Calculated properties

compound & space group & system & measured & functional & remark & result \\
\hline
AlTaSe$_{2}$Te$_{2}$ & - & 2D slab, uniaxial Δa/a$_{0}$ = +3%, with a the shortest lattice vector & - & DFT-PBEsol & - & lattice constant a 3.498 Å; lattice constant b 6.686 Å; mean distance to the nearest neighbour 2.611 Å; height between the outermost atoms 3.401 Å; shortest distance from Te to its first shell of neighbours 2.768 Å; longest distance from Te to its first shell of neighbours 2.893 Å \\
AsI$_{3}$ & R-3, No. 148 & P = 4 GPa & AsI3 (R-3) at ambient pressure: volume 40.19 Å³/atom (diffraction) & SevenNet-0+D3(BJ) (machine-learned potential) & - & volume 31 Å³/atom \\
Ga$_{8}$N$_{5}$P$_{3}$ & P3m1, No. 156 & - & - & rev-vdW-DF2 & - & density of states within about 0.4 eV of the Fermi level 0.271 states/eV per atom \\
SiO$_{2}$ & P1, No. 1 & under biaxial strain of +0.5% in the (001) plane & unstrained SiO2 (P1): volume 14.74 Å³/atom (diffraction) & DFT-PBEsol & - & volume 17 Å³/atom \\
Pb$_{2}$F$_{2}$ClBr & P4mm, No. 99 & -1.5% [100] uniaxial strain & - & PET-MAD-S 1.6 (machine-learned potential) & - & energy relative to the unstrained cell 0.723 meV/atom; uniaxial stress, positive in tension -0.731 GPa \\
CoNiSi$_{4}$ & P4/mmm, No. 123 & under biaxial strain of +2% in the (001) plane & - & DFT-PBEsol & - & lowest optical phonon at the zone centre (negative if imaginary) 170.5 cm⁻¹ \\
SbBN$_{2}$ & P-3m1, No. 164 & - & - & rev-vdW-DF2 & - & bulk modulus 69 GPa \\
YTaO$_{4}$ & C2/m, No. 12 & - & YTaO4 (phase not stated): optical gap 5.1 eV (absorbance spectrum) & DFT-PBE & - & calculated band gap 3.8 eV \\
Fe2AlO4 & R3m & - & - & DFT-r2SCAN & - & magnetic moment 0.0 μB/atom \\
TaTi$_{5}$C$_{4}$Si$_{2}$ & P-3m1, No. 164 & - & - & PW91 & - & calculated band gap 0.0 eV \\
ZrS2 & - & sheet & - & DFT-PBEsol & - & mean in-plane Young's modulus of the sheet 75.42 N/m \\
KLuZr$_{2}$O$_{6}$ & Pmm2, No. 25 & - & - & MACE-MPA-0 (machine-learned potential) & - & formation energy -3.3 eV/atom \\
PbRuO$_{3}$ & Pm-3m, No. 221 & - & - & DFT-HSE06 & - & magnetic moment 0.4 μB/atom \\
Pb$_{3}$PSb & P3m1, No. 156 & P = 2 GPa & - & DFT-PBEsol & - & lattice constant a 4.200 Å; lattice constant c 9.226 Å; density 9.121 g/cm³; mean distance to the nearest neighbour 2.889 Å; mean distance from the Pb site to its first shell of neighbours 3.325 Å \\
SiH & P-3m1, No. 164 & -3% biaxial (0001) strain at constant perpendicular cell length & - & DFT (LDA) & - & hole mass (harmonic mean over directions) 0.288 m_e; energy relative to the unstrained cell 15.62 meV/atom; mean in-plane stress, positive in tension -5.359 GPa \\
B20 FeSi & - & +0.8% [001] uniaxial strain & unstrained FeSi (cubic FeSi (B20), P213): smallest direct gap 0.07 eV (single crystal, 7 K, spectroscopic ellipsometry) & DFT-HSE06 & doubtful: the step to a band edge, which was taken from another method's bands, may not hold here & calculated smallest direct gap 1.435 eV \\
Mn2Sb2Te5 & P-3m1 & - & - & PBE+D3(BJ) & - & lattice constant a 4.140 Å; lattice constant c 16.69 Å; density 6.644 g/cm³; mean distance to the nearest neighbour 2.903 Å; shortest distance from Te to its first shell of neighbours 2.844 Å; longest distance from Te to its first shell of neighbours 3.167 Å \\
PbCdSe$_{2}$ & Cm, No. 8 & - & - & HSE06@PBE & - & calculated smallest direct gap 1.418 eV \\
WS$_{3}$ & P4/nmm, No. 129 & - & - & DFT-PBE & - & volume 33 Å³/atom \\
La2CdGa & Amm2 & - & - & DFT-PBE & - & density 6.584 g/cm³; mean distance to the nearest neighbour 3.106 Å; lattice constant a 4.784 Å; lattice constant b 3.894 Å; lattice constant c 12.46 Å; mean distance from the Ga site to its 2 nearest neighbours 2.950 Å \\
TaSbS$_{8}$ & P422, No. 89 & - & - & DFT-PBEsol & doubtful: it includes the strain energy of another functional's geometry & formation energy -0.3 eV/atom \\
Li$_{2}$TaNbO$_{6}$ & R-3, No. 148 & +0.75% [0001] uniaxial strain & - & DFT-PBE & - & lattice constant a 5.198 Å; lattice constant c 13.96 Å; density 5.853 g/cm³; mean distance to the nearest neighbour 1.999 Å; shortest distance from Li to its first shell of neighbours 2.009 Å; longest distance from Li to its first shell of neighbours 2.009 Å \\
Sc$_{2}$AsPO$_{8}$ & I-4m2, No. 119 & under biaxial strain of +0.75% in the (001) plane & - & PET-OMat-S (machine-learned potential) & - & volume 12 Å³/atom \\
Cu6GaAlF12 & R-3m & - & - & DFT-PBEsol & - & formation energy -1.6 eV/atom \\